With r2SCAN, we obtain for SnSi6C [No. 1] a lattice constant a of 3.711 Å, a b of 6.422 Å and a c lattice constant of 6.595 Å. Calculations on the point defect Mo_{Hf} in CaHfCu4Al2 [No. 187] (1 in 4) with r2SCAN yield a lattice constant a of 4.218 Å, a c lattice constant of 8.438 Å, an average of the 14 shortest interatomic distances from the doping site of 2.800 Å and an atomic volume change ΔΩ/Ω_0 of -1.395 %. Calculations on As substituting for Sn (next to 2 Ge and 2 Si) in Sn2Ge5Si [Pm] (25% As) with r2SCAN yield a lattice constant a of 6.757 Å, a b of 4.089 Å, a c lattice constant of 7.190 Å, an average of the 4 shortest interatomic distances from the doping site of 2.553 Å and an atomic volume change ΔΩ/Ω_0 of -1.858 %. Calculations on the point defect Hf_{Nb} in NbCu2 [No. 191] (1 in 12) with r2SCAN yield a lattice constant a of 4.266 Å, a c lattice constant of 2.584 Å, an average of the 14 shortest interatomic distances from the doping site of 2.774 Å and an atomic volume change ΔΩ/Ω_0 of 0.703 %. With PBEsol, we obtain for La2Au3GaAl4 [No. 115] a lattice constant a of 4.391 Å and a c lattice constant of 10.48 Å. Calculations on 3R-CuInO2 with r2SCAN yield a lattice constant a of 3.312 Å and a c lattice constant of 17.38 Å. In the lab, CuInO2 (R-3m) shows a = 3.29, c = 17.39 Å (3-layer polytype, powder). With r2SCAN, we obtain for N substituting for C in Pb2CGe [R3m] (14.3% N) a lattice constant a of 4.106 Å, a c lattice constant of 20.82 Å, an average of the 4 shortest interatomic distances from the doping site of 2.423 Å and an atomic volume change ΔΩ/Ω_0 of 0.498 %. Calculations on Cu substituting for Hg in CdHgZn2Se4 [Pm] (1 in 4) with r2SCAN yield a lattice constant a of 6.874 Å, a b of 4.113 Å, a c lattice constant of 7.134 Å, an average of the 4 shortest interatomic distances from the doping site of 2.403 Å and an atomic volume change ΔΩ/Ω_0 of -2.376 %. With r2SCAN, we obtain for the point defect Mg_{Ca} in Ca2PtAl3 [No. 166] (25% Mg) a lattice constant a of 5.463 Å, a c lattice constant of 13.25 Å, an average of the 16 shortest interatomic distances from the doping site of 3.215 Å and an atomic volume change ΔΩ/Ω_0 of -3.402 %. With r2SCAN, we obtain for MgPd4Zn3 [No. 123] a lattice constant a of 4.118 Å and a c lattice constant of 6.741 Å. Calculations on the point defect Rh_{V} (site 1 of 3) in Ba5V5O14 [No. 164] (1 in 5) with r2SCAN yield a lattice constant a of 5.768 Å, a c lattice constant of 12.10 Å, an average of the 6 shortest interatomic distances from the doping site of 2.036 Å and an atomic volume change ΔΩ/Ω_0 of 0.436 %. With r2SCAN, we obtain for MgY2Zn3 [No. 164] a lattice constant a of 4.876 Å and a c lattice constant of 12.09 Å. With PBEsol, we obtain for Ag5F3Br2 [No. 12] a lattice constant a of 12.56 Å, a b of 3.982 Å, a c lattice constant of 8.537 Å, a D_calc of 7.187 g/cm³, an average nearest-neighbour interatomic distance of 2.466 Å and an angle β between the conventional lattice vectors a and c of 125.1 °. Calculations on Y substituting for Sc (site 1 of 2) in Sc2Se3 [C2/c] (1 in 12) with r2SCAN yield a lattice constant a of 6.815 Å, a b of 11.51 Å, a c lattice constant of 6.674 Å, an average of the 6 shortest interatomic distances from the doping site of 2.809 Å and an atomic volume change ΔΩ/Ω_0 of 1.754 %. Calculations on the point defect Ga_{Si} in SnGe3Si2N8 [No. 166] (1 in 4) with r2SCAN yield a lattice constant a of 5.834 Å, a c lattice constant of 14.38 Å, an average of the 4 shortest interatomic distances from the doping site of 1.945 Å and an atomic volume change ΔΩ/Ω_0 of 2.249 %. Calculations on S substituting for O (next to 2 Al) in Sr3Al2O6 [I4/mmm] (1 in 24) with HSE06 yield a lattice constant a of 3.800 Å, a c lattice constant of 20.32 Å, an average of the 2 shortest interatomic distances from the doping site of 2.218 Å and an atomic volume change ΔΩ/Ω_0 of 3.833 %. Calculations on Ag substituting for Au in AuCu2 [P63/mmc] (25% Ag) with r2SCAN yield a lattice constant a of 4.881 Å, a c lattice constant of 7.819 Å, an average of the 16 shortest interatomic distances from the doping site of 2.873 Å and an atomic volume change ΔΩ/Ω_0 of 0.075 %. With r2SCAN, we obtain for Ba4Nb3O10 [No. 139] a lattice constant a of 4.101 Å and a c lattice constant of 29.78 Å. With r2SCAN, we obtain for O substituting for F in LaSF [Pnma] (1 in 8) a lattice constant a of 6.836 Å, a b of 4.239 Å, a c lattice constant of 9.388 Å, an average of the 3 shortest interatomic distances from the doping site of 2.358 Å and an atomic volume change ΔΩ/Ω_0 of 0.200 %. Calculations on the point defect Mn_{Cd} in wurtzite CdSe (1 in 18) with r2SCAN yield a lattice constant a of 4.330 Å, a c lattice constant of 7.061 Å, an average of the 4 shortest interatomic distances from the doping site of 2.553 Å and an atomic volume change ΔΩ/Ω_0 of -0.706 %. Calculations on V substituting for Hf in HfO2 [P42/nmc] (6.25% V) with HSE06 yield a lattice constant a of 3.571 Å, a c lattice constant of 5.228 Å, an average of the 4 shortest interatomic distances from the doping site of 1.813 Å and an atomic volume change ΔΩ/Ω_0 of 0.538 %. Calculations on the point defect Pd_{Pt} in V6PtIn [No. 200] (1 in 4) with r2SCAN yield a lattice constant a of 4.858 Å, an average of the 12 shortest interatomic distances from the doping site of 2.702 Å and an atomic volume change ΔΩ/Ω_0 of 0.037 %. With r2SCAN, we obtain for the point defect Sc_{Ta} (3-fold site) in Ta3AlC2 MAX phase (1 in 24) a lattice constant a of 3.101 Å, a c lattice constant of 19.14 Å, an average of the 3 shortest interatomic distances from the doping site of 2.225 Å and an atomic volume change ΔΩ/Ω_0 of 0.587 %. Calculations on Bi2CuO4 [No. 130] with PBEsol (remark: not the ground state) yield a lattice constant a of 8.373 Å and a c lattice constant of 5.897 Å. When it is measured, a = 8.499, c = 5.803 Å (tetragonal kusachiite). With r2SCAN, we obtain for MgO [Ibam] a lattice constant a of 6.083 Å, a b of 21.39 Å and a c lattice constant of 4.168 Å. With r2SCAN, we obtain for the point defect Hf_{Sc} in Sc2IrAl [No. 225] (1 in 16) a lattice constant a of 6.577 Å, an average of the 8 shortest interatomic distances from the doping site of 2.813 Å and an atomic volume change ΔΩ/Ω_0 of 0.342 %. With r2SCAN, we obtain for HfZrTiPd2Ni2As4 [Pm] a lattice constant a of 6.449 Å, a b of 3.819 Å and a c lattice constant of 7.371 Å. With r2SCAN, we obtain for the point defect As_{N} (site 8 of 8) in InGaN2 [No. 8] (1 in 16) a lattice constant a of 22.93 Å, a b of 3.407 Å, a c lattice constant of 5.928 Å, an average of the 4 shortest interatomic distances from the doping site of 2.333 Å and an atomic volume change ΔΩ/Ω_0 of 4.579 %. With r2SCAN, we obtain for CoPdNi2 [No. 119] a lattice constant a of 3.589 Å and a c lattice constant of 7.319 Å. Calculations on Rh substituting for Pt in L10 CoPt [P4/mmm] (1 in 16) with PBEsol yield a lattice constant a of 2.654 Å, a c lattice constant of 3.667 Å, an average of the 12 shortest interatomic distances from the doping site of 2.617 Å and an atomic volume change ΔΩ/Ω_0 of -0.323 %. Calculations on Sb substituting for Te in ZrTe2 [C2/m] (1 in 24) with r²SCAN+D3(BJ) yield a lattice constant a of 6.913 Å, a b of 3.974 Å, a c lattice constant of 7.339 Å, an average of the 3 shortest interatomic distances from the doping site of 2.871 Å and an atomic volume change ΔΩ/Ω_0 of -0.299 %. Calculations on the point defect In_{Cu} (site 2 of 2) in enargite-type Cu3SbS4 (1 in 12) with r2SCAN yield a lattice constant a of 7.609 Å, a b of 6.596 Å, a c lattice constant of 6.363 Å, an average of the 4 shortest interatomic distances from the doping site of 2.482 Å and an atomic volume change ΔΩ/Ω_0 of 3.134 %.